Calculated properties

Crystal  Symmetry  System  Method  Remark  Result  measured
cubic Ir₄YSc  No. 216  -  hybrid DFT (HSE06)  -  D(E) averaged from about 0.2 eV below to about 0.2 eV above EF 0.472 states/eV per atom  -
tetragonal GaAgTe₂  No. 122  -3% biaxial strain parallel to (110)  DFT (r2SCAN)  -  computed VBM–CBM gap 0.91 eV  unstrained GaAgTe2 (chalcopyrite, I-42d): band gap 1.32 eV (300 K)
tetragonal Al₂NP  No. 115  -  PET-OMat-S (machine-learned potential)  -  arithmetic mean of the Voigt and Reuss shear moduli 61.59 GPa; VRH-averaged elastic modulus E 157.7 GPa; C11 226.2 GPa; C12 58.78 GPa; C13 96.64 GPa; C33 137.1 GPa  -
hexagonal ZnPtBa  No. 194  +2% uniaxial strain parallel to [112̄0]  DFT (r2SCAN)  -  volume 26.2 A^3/atom  -
tetragonal Al₂PtRu₃Ti₂  No. 123  -  DFT (r2SCAN)  -  D(E) averaged from about 0.2 eV below to about 0.2 eV above EF 0.238 states/eV per atom  -
tetragonal Sn₂Co₂LaB  No. 123  -  hybrid DFT (HSE06)  -  minimum optical phonon frequency ω_min at the Γ point (imaginary modes negative) 85.29 cm⁻¹  -
tetragonal AgCu₃Cl₄  No. 121  +0.8% biaxial strain parallel to (001)  r2SCAN+D4  -  energy difference ΔE with respect to the unstrained lattice 0.136 meV per atom; mean in-plane stress σ∥ (positive = tensile) 0.138 GPa  -
orthorhombic Pb₂HfGeO₈  No. 47  -  DFT (r2SCAN)  -  E_f -1.79 eV/atom  -
monoclinic GaIn₃AsPSb₂  No. 8  -1.5% (001) biaxial strain, out-of-plane dimension fixed  DFT (r2SCAN)  -  energy difference ΔE with respect to the unstrained lattice 5.409 meV per atom; mean in-plane stress σ∥ (positive = tensile) -2.032 GPa  -
orthorhombic Sc₂Ga₂BN₅  No. 44  in the Ga₂Al₂BN₅ lattice  DD-RSH-CAM  -  computed VBM–CBM gap 3.82 eV  -
rhombohedral MnTlF₆  No. 148  in the TlCoF₆ lattice  DFT (r2SCAN)  doubtful: the run may have ended in a false, metastable or unconverged electronic or spin state  avg. NN distance rNN 1.880 angstrom; average nearest-neighbor distance at the 6-coordinate Mn site 1.805 angstrom  -
monoclinic OsFeC₈O₈  No. 12  -  DFT (r2SCAN)  doubtful  conduction-band effective mass 1.99 m_e  -
half-Heusler LiZnAs  F-43m  at 6 GPa  B1WC  -  computed VBM–CBM gap 1.64 eV  LiZnAs (F-43m) at ambient pressure: band gap 1.51 eV (300 K, optical absorption edge)
cubic GaNiPdZr  No. 216  in the ZrPdNiSn lattice  DFT-PBEsol  -  D(E) averaged from about 0.2 eV below to about 0.2 eV above EF 0.770 states/eV per atom; mean Fermi speed 3.567 10⁵ m/s; largest on-site spin moment 0.000 Bohr magnetons  -
hexagonal Ni₅Pt  No. 187  -1.5% biaxial strain parallel to (0001)  PET-OMat-S (machine-learned potential)  -  energy difference ΔE with respect to the unstrained lattice 6.946 meV per atom; mean in-plane stress σ∥ (positive = tensile) -6.495 GPa  -
trigonal Nb₂VZrN₄  No. 156  -  DFT (r2SCAN)  -  intrinsic resistivity at 300 K 40.7 μΩ cm  -
fluorite-type SrCl2  Fm-3m  -  DFT-PBEsol  -  static dielectric constant κ 7.8  static permittivity 9.19 (298 K)
cubic IrTiLiSi  No. 216  -  AM05  -  volume 13.0 A^3/atom  -
cubic RuScCa₂O₆  No. 225  -  DFT (LDA)  not the ground state  D(E) averaged from about 0.2 eV below to about 0.2 eV above EF 0.505 states/eV per atom; spin polarization near EF 5.10 %; largest on-site spin moment 0.718 Bohr magnetons  -
trigonal Pt₂ZrS₃Se₃  No. 156  -  r2SCAN+D3(BJ)  -  a 3.657 angstrom; unit-cell parameter c 16.58 angstrom; density ρ 7.040 g/cm³; avg. NN distance rNN 2.494 angstrom  -
monoclinic Ga₂S₂Se  No. 9  -  hybrid DFT (HSE06)  -  volume 23.5 A^3/atom  -
tetragonal Ag₂YLa  No. 123  -  DFT (r2SCAN)  -  volume 25.7 A^3/atom  -
tetragonal Li₄Rb₄Te₃Se  No. 107  -  DFT-PBEsol  -  bulk modulus B0 20 GPa  -
AsTeBr  P63mc  -  r2SCAN+D3(BJ)  -  minimum optical phonon frequency ω_min at the Γ point (imaginary modes negative) 22.72 cm⁻¹; κl,avg (300 K) 3.015 W/m·K; κph(300 K) perpendicular to the c axis 4.142 W/m·K; lattice thermal conductivity in the c direction at room temperature 0.761 W/m·K; average lattice thermal conductivity of the isotopically pure crystal at room temperature 3.038 W/m·K  -
monoclinic Hg₃CdO₄  No. 6  -  rVV10  -  mean nearest-neighbour (NN) distance of mercury for a coordination number of 2 2.102 angstrom; mean nearest-neighbour (NN) distance of cadmium for a coordination number of 2 2.172 angstrom  -
tetragonal Mo₃Nb₃N₄  No. 99  -  hybrid DFT (HSE06)  -  D(E) averaged from about 0.2 eV below to about 0.2 eV above EF 0.243 states/eV per atom  -
rhombohedral CIn₄Cl₆O  No. 160  -  r2SCAN+D3(BJ)  -  conduction-band effective mass 1.39 m_e  -
monoclinic Sc₆As₂PSe₃  No. 12  -1.2% uniaxial strain parallel to [100]  DFT (r2SCAN)  -  D(E) averaged from about 0.4 eV below to about 0.4 eV above EF 0.401 states/eV per atom; energy difference ΔE with respect to the unstrained lattice 1.400 meV per atom; uniaxial tensile stress (negative in compression) -1.875 GPa  -
cubic IrHf₂Mg  No. 225  -  PET-OMAD-S (machine-learned potential)  -  volume 18.1 A^3/atom  -
rhombohedral PtPdH₆  No. 148  -  DFT (r2SCAN)  -  density ρ 7.472 g/cm³; avg. NN distance rNN 1.681 angstrom; a 4.536 angstrom; unit-cell parameter c 11.51 angstrom; average nearest-neighbor distance at the 2-coordinate H site 1.698 angstrom  -
triclinic AlBrI₂  No. 2  -  DD-r2SCANH  -  computed minimum vertical band gap 5.840 eV  -
tetragonal Al₃Ni₂Pt  No. 123  -  DFT-PBEsol  -  D(E) averaged from about 0.2 eV below to about 0.2 eV above EF 0.387 states/eV per atom  -